| crystal | space group | case | theory | volume per atom [Å3/atom] | observed |
|---|---|---|---|---|---|
| PdPtSi2 | #31 | uniaxial strain ∥ [010]: +1.5% | GGA-PBEsol | 14.8 | - |
| S3SeSnW | #156 | - | PBE+D3(BJ) | 20.3 | - |
| CrP (chromium(III) phosphide) | #194 | - | PET-MAD-S 1.6 (machine-learned potential) | 12.1 | CrP (Pnma): volume 12.47 Å³/atom (diffraction) |
| NbO6Pb2Zr | #107 | - | SevenNet-l3i5 (machine-learned potential) | 14.6 | - |
| CdZnNb2S7 | C2 | +0.75% biaxial strain in the (001) plane | GGA-PBEsol | 23.3 | - |
| FeNi2Pt | #25 | - | SevenNet-0 (machine-learned potential) | 12.3 | - |
| AlIn3O6 | #146 | (11-20) biaxial strain, ε = +1.5% | MACE-MPA-0 (machine-learned potential) | 12.1 | - |
| HfO5W | #6 | (100) biaxial strain, ε = +3% | GGA-PBEsol | 14.2 | - |
| TiSiO4 (titanium orthosilicate) | #5 | (001) biaxial strain, ε = +1% | GGA-PBEsol | 20.7 | - |
| CsCl-type rhodium aluminide | - | - | MACE-MPA-0 (machine-learned potential) | 13.5 | - |
| CdTe4Zn3 | #215 | - | r²SCAN | 30.1 | - |
| Sn2Si3C5 | Cm | - | PET-OMat-S (machine-learned potential) | 12.6 | - |
| Mg2PdPt | #225 | uniaxial strain ∥ [111]: +1% | GGA-PBE | 16.1 | - |
| GeO4Ti | #65 | - | BLYP | 10.6 | - |
| bixbyite indium sesquioxide | #206 | - | MACE-MPA-0 (machine-learned potential) | 13.7 | volume 12.94 Å³/atom (diffraction) |
| pyrite-type palladium diantimonide | - | - | GGA-PBE | 24.0 | volume 22.45 Å³/atom (diffraction) |
| AgLuSe2 | #19 | - | GGA-PBEsol | 22.9 | - |
| cubic Laves phase Au2Pb | - | (001) biaxial strain, ε = +2% | GGA-PBEsol | 21.2 | unstrained Au2Pb (Fd-3m): volume 20.75 Å³/atom (diffraction) |
| Co3PdSi4 | #146 | uniaxial strain ∥ [0001]: +1% | GGA-PBE | 11.8 | - |
| GeSiO4 | Pmn21 | +2.4% biaxial strain in the (001) plane | MACE-MPA-0 (machine-learned potential) | 9.1 | - |
| 1T-stannic selenide | - | - | PBE+D3(BJ) | 25.6 | volume 25.64 Å³/atom (diffraction) |
| perovskite O3SrV | - | (110) biaxial strain, ε = -2.4% | SevenNet-0 (machine-learned potential) | 11.7 | unstrained O3SrV (Pm-3m): volume 11.33 Å³/atom (diffraction) |
| InN5Sc4 | #166 | (0001) biaxial strain, ε = +2% | MACE-MPA-0 (machine-learned potential) | 12.2 | - |
| AgBaGeLiSe4 | #82 | - | WC | 25.8 | - |
| HfTi6N7 | I4/mmm | -2% biaxial strain in the (001) plane | GFN1-xTB (tight binding) | 9.1 | - |
| CoLa2O6Sn | #225 | - | GGA-PBE | 13.1 | - |
| Tl6SiGeF14 | Cmmm | at 6 GPa | r²SCAN | 14.9 | - |
| CSi5 | #119 | uniaxial strain ∥ [001]: -2% | GGA-PBEsol | 16.2 | - |
| MgFe2O4 (magnesium ferrite) | #141 | - | GGA-PBEsol | 10.7 | MgFe2O4 (P4122): volume 9.98 Å³/atom (diffraction) |
| WC (tungsten monocarbide) | #186 | (0001) biaxial strain, ε = +2% | GGA-PBEsol | 12.6 | unstrained WC (P-6m2): volume 10.38 Å³/atom (300 K, diffraction) |
| wurtzite MgS | P63mc | started as wurtzite | GGA-PBEsol | 22.5 | MgS (Fm-3m): volume 17.61 Å³/atom (diffraction) |
| NbSi3V4 | #140 | (001) biaxial strain, ε = +3.6% | PET-OMAD-S (machine-learned potential) | 14.1 | - |